DFT results

| crystal | symmetry | system | theory | remark | result | experimental value |
|---|---|---|---|---|---|---|
| NbSSe | P63mc | - | PBE+D3(BJ) | - | ΔHf -1.02 eV per atom | - |
| Sr2FeH6 | Fm-3m | neutral H-site vacancy, 36 atoms per supercell, pure elements as reference | r2SCAN+rVV10 | doubtful: it includes the strain energy of another functional's geometry | defect formation enthalpy ΔHf 1.64 eV | - |
| TaAs | I41md | - | MS2 | doubtful: it includes the strain energy of another functional's geometry | ΔHf -0.60 eV per atom | - |
| magnesium metasilicate | C2/m | - | DFT-PBEsol | - | Voigt–Reuss–Hill shear modulus 69.48 GPa; E_Hill 183.6 GPa | MgSiO3 (bridgmanite, Pnma): shear modulus 184.2 GPa; MgSiO3 (phase not stated): Young's modulus 90 GPa (ceramic) |
| w-boron nitride | - | neutral B self-interstitial, supercell size: 36 atoms | DFT-PBEsol | - | largest displacement of a host atom 0.794 Å | - |
| wurtzite MgTe | P63mc | (10-10) surface, 15.8 Å film | PBEsol+D3 | - | valence band maximum below the vacuum level 5.82 eV | - |
| Ga4SeS3 | Pm | neutral Ga vacancy (site 4 of 4), 32-atom cell, from the pure elements | PET-OMat-S (machine-learned potential) | - | defect formation enthalpy ΔHf 2.22 eV | - |
| thallium arsenic selenide | R3m | - | DFT-PBEsol | - | volume 27.8 Å^3/atom | volume 28.50 Å³/atom (diffraction) |
| Bi4Se2S3Te | Cm | - | revTPSS | - | orientationally averaged effective hole mass (harmonic average) 0.258 m_e | - |
| AgLiCl2 | R-3m | (10-10) surface plane, 6.5 Å slab | HSE06@PBE | - | electron affinity χ 4.26 eV | - |
| ZrB12 | Fm-3m | (001) surface, 11.1 Å film | DFT-PBEsol | - | E_vac − EF 5.31 eV | - |
| Cs4SnTeS3 | R3m | - | DFT-PBE | doubtful: it includes the strain energy of another functional's geometry | mixing enthalpy with respect to P-43m Cs4SnS4 and P-43m Cs4SnTe4 16.88 meV atom⁻¹ | - |
| ordered GaAs0.75P0.25 | P-43m | - | DFT (LDA) | - | Voigt–Reuss–Hill shear modulus 48.45 GPa; E_Hill 120.2 GPa; mixing enthalpy with respect to F-43m GaAs and F-43m GaP 6.158 meV atom⁻¹; Poisson's ratio (Hill) 0.241; calculated Vickers hardness (empirical relation) 7.316 GPa; polycrystalline longitudinal sound velocity 5.251 km s⁻¹ | - |
| BaCu2PAs | I4mm | - | DFT-PBEsol | - | ΔHf -0.54 eV per atom | - |
| tetrapalladium sulfide | P-421c | (001) surface plane, 11.1 Å slab | DFT-r2SCAN | - | E_vac − EF 4.69 eV | - |
| spinel cobalt chromite | Fd-3m | neutral Co-site vacancy, supercell size: 28 atoms | revTPSS | - | net spin magnetic moment per cell 13 μ_B; maximum site-projected spin moment 2.643 μ_B | - |
| hexagonal pentatantalum trisilicide | - | - | DFT-r2SCAN | - | mean density of states in a window of roughly ±0.4 eV centred on EF 0.573 states/eV per atom | - |
| LaCoO3 | R-3c | neutral Co vacancy, 40-atom cell | HSEsol | doubtful | net spin magnetic moment per cell 11 μ_B; maximum site-projected spin moment 1.949 μ_B | - |
| ZrTa4C5 | R-3m | neutral C-site vacancy (site 2 of 3), supercell size: 40 atoms | DFT-r2SCAN | - | mean radial shift ⟨Δr⟩ of the defect's first neighbours (negative if inward) 0.056 Å; largest displacement of a host atom 0.074 Å | - |
| TiCoSi | Pnma | - | DFT (LDA) | - | mean density of states in a window of roughly ±0.4 eV centred on EF 0.769 states/eV per atom | - |
| ordered GeS0.25Se0.25Te0.5 | Pm | neutral Te-site vacancy (site 1 of 2), supercell size: 32 atoms | r2SCAN+rVV10 | - | calculated largest Eg near the Fermi energy 0.550 eV; calculated E_LUMO − E_HOMO 0.550 eV | - |
| HfMoCN | P3 | W atom occupying a Mo lattice site (6-fold site), on 1 of 9 sublattice sites | DFT-PBEsol | - | mean density of states in a window of roughly ±0.4 eV centred on EF 0.311 states/eV per atom | - |
| K2BrCl | P4/mmm | neutral Br vacancy, 32-atom cell | DFT-PBEsol | - | mean radial shift ⟨Δr⟩ of the defect's first neighbours (negative if inward) -0.006 Å; largest displacement of a host atom 0.037 Å | - |
| Nb4Ta2C3 | C2/m | - | DFT-PBE | - | calculated energy gap 0.00 eV | - |
| HgZnSe2 | R3m | - | DFT-r2SCAN | - | volume 26.0 Å^3/atom | - |
| SrBi2O6 | P-31m | (11-20) surface plane, 8.4 Å slab | DFT (LDA) | - | valence band maximum below the vacuum level 6.94 eV | - |
| TiNbGe2 | Cmmm | (010) surface plane, 4.7 Å slab | DFT-r2SCAN | - | E_vac − EF 3.76 eV | - |
| gold monoselenide | C2/m | - | DFT (LDA) | - | ΔHf -0.04 eV per atom | formation enthalpy -8.36 kJ/mol (with 3–5% of the gold replaced by silver, at 298 K, by solid-state galvanic cells) |
| Co3Ge2 | P-6m2 | Si atom occupying a Ge lattice site (8-fold site), on 1 of 12 sublattice sites | DFT-PBE | - | a 3.925 Å; c 4.850 Å; avg. dopant–NN distance (8 neighbors) 2.479 Å; atomic volume change ΔΩ/Ω0 -0.611 % | - |
| ordered Sn0.2Si0.3Ge0.5 | Cm | neutral Si-site vacancy (site 1 of 2), 30 atoms per supercell, pure elements as reference | PET-OMAD-S (machine-learned potential) | - | defect formation enthalpy ΔHf 2.09 eV | - |
| PtS2 | - | sheet | WC | - | valence band maximum below the vacuum level 6.36 eV | - |
| ordered Cd0.75Zn0.25S0.75Se0.25 | P3m1 | neutral S-site vacancy (site 3 of 3), 32 atoms per supercell, pure elements as reference | DFT-r2SCAN | doubtful: it includes the strain energy of another functional's geometry | defect formation enthalpy ΔHf 3.38 eV | - |